Simulation summary

crystal	space group	case	functional	remark	result	experiment
rubidium triborate (RbB3O5)	P212121	(1 1 0) surface	r²SCAN	-	γ_surf 0.55 J/m²	-
NaMoN2	Pbca	-	r²SCAN	-	modulus of elasticity in shear 23 GPa; elastic modulus 62 GPa	-
zirconium niobium carbide (ZrNbC2)	R-3m	-	r²SCAN	-	formation energy -0.84 eV per atom	-
MgHgTe2	I-42d	-	r²SCAN+rVV10	-	formation energy -0.58 eV per atom	-
3C-SiC	F-43m	(100) surface	r²SCAN	may be polar	γ_surf 3.57 J/m²	SiC (phase not stated): mean surface energy 2.8 J/m² (ceramic)
Heusler InCu2Ce	-	compare: mixture	LDA	-	LDA equilibrium volume 17.67 Å³/atom; LDA formation energy -0.207 eV per atom; largest magnetic moment on any atom from DFT-LDA 0.00 μB	volume 19.57 Å³/atom (diffraction)
Rb2Zn3SiAs4	Ibam	-	r²SCAN+rVV10	-	incompressibility 36 GPa	-
Sc3GeN2(10-11) slab	P63/mmc	-	r²SCAN+rVV10	-	γ_surf 1.85 J/m²	-
aluminum tungsten technetium oxide (Al7W12TcO48)	P1	-	r²SCAN	-	formation energy -2.51 eV per atom	-
CuPt-ordered InGaP2	R3m	-	evGW0	-	theoretical energy gap 1.67 eV	band gap 1.85 eV (CuPt-ordered, 298 K, ordered alloy, smallest gap observed)
InGeSe3	P-31m	-	HSE06	-	theoretical energy gap 1.23 eV	-
Sr6YRhB6O18	R-3	-	DD-r²SCANH with spin-orbit coupling	-	theoretical energy gap 6.05 eV	-
ScPtSn	P-62c	(10-11) surface	r²SCAN	-	γ_surf 1.25 J/m²	-
La2PtCu3	Fmmm	-	r²SCAN	-	incompressibility 84 GPa	-
InAsSe	Pnma	-	an optimally tuned hybrid (PBE-based, with a spin-orbit correction)	-	theoretical direct–fundamental bandgap difference (optimally tuned hybrid functional) 0.02 eV	-
TcTa7Ba8O16N8	P4mm	-	r²SCAN	-	ρ 8.30 g cm⁻³; energy relative to competing phases 71 meV atom⁻¹; E_coh 6.55 eV per atom	-
δ′-Ti2N	I41/amd	(001) surface	r²SCAN	-	work function 3.59 eV	-
La-Ni-Ga compound La3Ni4Ga2	C2/m	-	r²SCAN+rVV10	-	elongation of the equilibrium crystal habit 1.16; flatness of the Wulff construction 1.04; Wulff area ratio A_{hkl}/A_total for the dominant form 21 %; weighted surface energy γ̄ (Wulff shape) 1.253 J/m²; ΔEf (5 nm particle) -0.288 eV per atom; sphericity (Wulff construction) 0.94	-
Ti2NiSi2	C2/m	(20-1) surface	the study of adsorption in HSE06+D4 (starting from r²SCAN's structures)	-	adsorption energy of chlorine from HSE06 with the D4 dispersion correction -2.24 eV	-
strontium tin telluride (SrSn3Te4)	R-3m	-	r²SCAN+rVV10	-	modulus of elasticity in shear 28 GPa; elastic modulus 68 GPa	-
Sm-Au-Hg compound Sm2Au2Hg	P4/mbm	-	r²SCAN+rVV10	-	relative area of the {001} form in the equilibrium morphology 2 %	-
Al8C32AsN15H32Br24	P1	-	HSE06	-	theoretical band gap in the presence of spin-orbit coupling 3.18 eV	-
hafnium zirconium nitride (HfZr4N4)	I4/m	-	r²SCAN	-	volume 13.3 Å³/atom	-
Fe19Si12O48	P-1	-	r²SCAN	-	incompressibility 135 GPa	-